When Y4SiAs2Se [I-4m2] is calculated with PBEsol, the E_form is -1.49 eV atom⁻¹.

When a neutral Al vacancy (site 2 of 2) in LiHAlPO5 [P-1] (36-atom cell) is calculated with r²SCAN (remark: doubtful: differences from other cells or methods may come from unequal k-meshes, smearings or other settings), the highest spin moment of any atom is 0.402 μ_B.

When a (001) surface slab of yttrium oxide (t ≈ 13 Å, outermost Y atoms replaced with Lu) is calculated with v2-sregTM, the ionization energy is 4.83 eV.

When a (1 1 0) slab of manganese mononitride [#87] (thickness t = 15.8 Å) is calculated with MACE-MPA-0 (machine-learned potential), the surface energy is 0.45 J/m2.

When SrSm2Al2O7 [I4/mmm] is calculated with PBEsol, the c13 is 125.4 GPa, the c33 is 284.8 GPa, the c44 is 103.4 GPa, the highest spin moment of any atom is 4.953 μ_B and the isotropic Poisson ratio (VRH) is 0.261. In experiments on it, the Poisson's ratio is 0.223 (polycrystal, sound velocity).

We ran r2SCAN+rVV10 on a tin-for-antimony substitution (Sn_Sb) in Mg1 Ra2 Sb2 [#72] (substituted fraction x = 1/12) and found that its net spin magnetisation per cell is 1 μ_B and its highest spin moment of any atom is 0.278 μ_B.

When Ga1 Ni2 V1 [#225] is calculated with r²SCAN, the mean density of states in a window of roughly ±0.4 eV centred on E_F is 0.859 states/eV per atom.

When a (0 1 0) slab of lutetium pyrosilicate [#14] (thickness t = 5.3 Å) is calculated with HISS, the EA is 2.20 eV.

When Ga substituting for Zn (site 2 of 3) in Ca5Zn3 [Fmmm] (1 in 12) is calculated with r²SCAN, the a-axis length is 10.92 Å, the b-axis length is 10.94 Å, the lattice constant c is 15.78 Å, the mean dopant–nearest-neighbour distance is 2.508 Å and the ΔV_atom/V_atom is -0.025 %.

We ran OFR2 on neutral interstitial hydrogen (H_i) in Al11 Fe1 La1 [#2] (26-atom supercell) and found that its mean density of states in a window of roughly ±0.4 eV centred on E_F is 0.441 states/eV per atom.

We ran HSE06 on Hg1 Mg3 Se2 Te2 [#35] and found that its cell volume per atom is 30.4 Å^3/atom.

When the (100) surface of AuAl [Pnma] (6.2 Å film) is calculated with v2-sregTM, the mean density of states in a window of roughly ±0.2 eV centred on E_F is 0.327 states/eV per atom.

We ran SCAN+rVV10 on GaAl2AsSb2 [P3m1] and found that its calculated HOMO-LUMO energy gap ΔE_HL is 0.000 eV.

When a gallium-for-aluminum substitution (Ga_Al) (site 1 of 2) in Al2 As1 In4 P5 [#25] (substituted fraction x = 1/4) is calculated with HSE06 (remark: doubtful: it includes the strain energy of another functional's geometry), the energy of substitution is 0.48 eV.

We ran HSE06 on a mercury-for-cadmium substitution (Hg_Cd) (site 2 of 3) in Cd3 S3 Te2 Zn2 [#8] (substituted fraction x = 1/9) and found that its calculated largest energy gap near the Fermi level is 1.360 eV and its calculated HOMO-LUMO energy gap ΔE_HL is 1.360 eV.

When a neutral copper vacancy defect (Vac_Cu) in Ca1 Cu1 S2 Sc1 Te1 [#63] (36-atom supercell) is calculated with r²SCAN, the average outward movement of the atoms coordinating the defect site is -0.035 Å and the maximum host-atom displacement Δr_max is 0.074 Å.